Simulation summary

formula  symmetry  case  functional  remark  result  experiment
LaPS  Pnma, No. 62  -  DFT (PBEsol)  doubtful: the gap is so narrow that the bands may be inverted  harmonic average of the effective mass of holes over crystal directions 2.060 m_e  -
InGaO<sub>3</sub> (indium gallium oxide)  Cmc2<sub>1</sub>, No. 36  biaxial ε<sub>∥</sub> = +1%, (010) plane  LAK  -  harmonic average of the effective mass of holes over crystal directions 1.700 m_e  -
tetragonal strontium zirconium trioxide  -  under 3 GPa pressure  r2SCAN meta-GGA  -  harmonic average of the effective mass of holes over crystal directions 2.529 m_e  -
wurtzite CdTe  P63mc  +3% shear strain between [0001] and [11-20]  r2SCAN meta-GGA  -  harmonic average of the effective mass of holes over crystal directions 0.240 m_e; energy relative to the unstrained structure 1.162 meV/atom; shear component of the stress tensor 0.347 GPa  unstrained CdTe (F-43m): hole mass 0.72 mₑ (of the heavy hole)
CsBe<sub>4</sub>As<sub>3</sub> (cesium beryllium arsenide)  P4/mmm, No. 123  -  mBEEF  -  harmonic average of the effective mass of holes over crystal directions 0.289 m_e  -
Zn2Sn2As3P  C2  -  N12  doubtful: the gap is so narrow that the bands may be inverted  harmonic average of the effective mass of holes over crystal directions 0.068 m_e  -
InAl<sub>3</sub>As<sub>2</sub>P<sub>2</sub>  P3m1, No. 156  under uniaxial strain of -1.5% in the [11-20] direction, other dimensions fixed  r2SCAN meta-GGA  -  harmonic average of the effective mass of holes over crystal directions 0.359 m_e; energy relative to the unstrained structure 2.310 meV/atom; tension-positive uniaxial stress -2.156 GPa  -
BaCu<sub>2</sub>O<sub>2</sub> (barium copper oxide)  I4<sub>1</sub>/amd, No. 141  +1% strain applied along the [100] axis  r2SCAN meta-GGA  -  harmonic average of the effective mass of holes over crystal directions 0.957 m_e; energy relative to the unstrained structure 0.294 meV/atom; tension-positive uniaxial stress 0.740 GPa  -
Na<sub>4</sub>CdAs<sub>2</sub> (sodium cadmium arsenide)  R-3m, No. 166  biaxial ε<sub>∥</sub> = +1.2%, (0001) plane  r2SCAN meta-GGA  -  harmonic average of the effective mass of holes over crystal directions 0.706 m_e; energy relative to the unstrained structure 1.270 meV/atom; average of the two in-plane principal stresses (tension taken as positive) 0.592 GPa  -
Au2C2N2SeS  Pm  -  DFT (PBEsol)  -  harmonic average of the effective mass of holes over crystal directions 0.935 m_e  -
cinnabar-type mercury(II) selenide  P3<sub>2</sub>21, No. 154  under +3.6% shear between [11-20] and [1-100]  DFT-LDA  -  harmonic average of the effective mass of holes over crystal directions 0.762 m_e; 50th-percentile optical transition energy 3.156 eV  unstrained HgSe (zinc blende, F-43m): hole mass 0.78 m_e (single value)
carbon ditelluride (CTe<sub>2</sub>)  P4<sub>2</sub>/mnm, No. 136  -  LDA+SOC  -  harmonic average of the effective mass of holes over crystal directions 0.733 m_e  -
Ag<sub>2</sub>ZnSnSe<sub>2</sub>Te<sub>2</sub>  C2, No. 5  -  mBJ  -  harmonic average of the effective mass of holes over crystal directions 0.276 m_e  -
C<sub>14</sub>H<sub>20</sub>MnN<sub>2</sub>S<sub>10</sub>  P-1, No. 2  -  rVV10  doubtful  harmonic average of the effective mass of holes over crystal directions 3.002 m_e  -
SnSi5N8  Pm  +6.75% shear strain between [010] and [001]  MGGAC  -  harmonic average of the effective mass of holes over crystal directions 1.211 m_e; 50th-percentile optical transition energy 10.60 eV  -
cadmium metasilicate (CdSiO<sub>3</sub>)  P2<sub>1</sub>/c, No. 14  under uniaxial strain of +2% in the [010] direction, other dimensions fixed  HSE06 hybrid DFT  doubtful  harmonic average of the effective mass of holes over crystal directions 3.054 m_e  -